Calculated properties

Calculations on cubic Na9AsTe3 (space group Pm-3m) with DFT (PBEsol) yield a volume of 28.9 Å³/atom.

With DFT (r2SCAN), we obtain for orthorhombic TaW2Ge (space group Ama2) a volume of 15.8 Å³/atom.

With SOGGA11, we obtain for tetragonal InGa2AlAs4 (space group P-42m) a volume of 24.2 Å³/atom.

Calculations on orthorhombic Ge7C (space group Pmm2) with MS0 (remark: doubtful: the cell isn't fully relaxed) yield a volume of 19.5 Å³/atom.

With r²SCAN+rVV10, we obtain for trigonal Mn2GeI6 (space group P-31m) a volume of 34.3 Å³/atom.

Calculations on TiCuNiGa (space group F-43m) with DFT (r2SCAN) yield a volume of 12.8 Å³/atom.

With TM, we obtain for tetragonal SbSeO (space group I4/mmm) a volume of 18.8 Å³/atom.

Calculations on NbCu (space group P4/nmm) with DFT (PBEsol) yield a volume of 14.9 Å³/atom.

Calculations on BaCa2MgSi2O8 (space group P-3m1) with DFT (PBEsol) yield a volume of 12.3 Å³/atom. As measured, BaCa2MgSi2O8 (P-3) has a volume of 12.38 Å³/atom (diffraction).

Calculations on trigonal NbRe2S2Se4 (space group P3m1) with rev-vdW-DF2 yield a volume of 20.0 Å³/atom.

With DFT (r2SCAN), we obtain for hexagonal vanadium digermanide (space group P6222) (+3.6% biaxial strain in the (11-20) plane) a volume of 15.2 Å³/atom.

Calculations on monoclinic SrMg3PbN4 (space group Cm) (+3% uniaxial strain along [001]) with DFT (PBEsol) yield a volume of 14.9 Å³/atom.

Calculations on Zr4S5Se2Te (space group P3m1) (at 8 GPa) with r²SCAN+D3(BJ) yield a volume of 20.9 Å³/atom.

Calculations on trigonal Au7Ag2 (space group P-31m) with hybrid DFT (HSE06) yield a volume of 17.5 Å³/atom.

With MACE-MPA-0 (machine-learned potential), we obtain for tetragonal K2BaIrO4 (space group I-4m2) (-1% biaxial strain in the (001) plane) a volume of 18.0 Å³/atom.

Calculations on rhombohedral MnPd7 (space group R-3m) with PET-OMat-S (machine-learned potential) yield a volume of 15.2 Å³/atom.

With PET-MAD-S 1.6 (machine-learned potential), we obtain for Sn3Zn2Te5 (space group R-3m) a volume of 28.5 Å³/atom.

With DFT (PBEsol), we obtain for orthorhombic Rh3Co5 (space group Pmm2) a volume of 11.7 Å³/atom.

Calculations on trigonal Ge8SiC7 (space group P3m1) with r²SCAN+rVV10 yield a volume of 13.6 Å³/atom.

Calculations on rhombohedral sodium chromate (space group R-3) (-1% biaxial strain in the (0001) plane) with PET-OMat-S (machine-learned potential) yield a volume of 16.1 Å³/atom. Experimentally, unstrained Na2CrO4 (Cmcm) has a volume of 13.84 Å³/atom (diffraction).

With DFT (r2SCAN), we obtain for rhombohedral Hg4ZnSeTe4 (space group R3m) a volume of 32.9 Å³/atom.

With DFT (r2SCAN), we obtain for monoclinic Ag2YGaGeO6 (space group C2) (at 3 GPa) a volume of 13.6 Å³/atom.

Calculations on cubic HfFe5 (space group F-43m) (+2% biaxial strain in the (001) plane) with DFT (LDA) yield a volume of 12.2 Å³/atom.

Calculations on tetragonal PtNi4Al5 (space group P4/m) with DFT (PBEsol) yield a volume of 12.3 Å³/atom.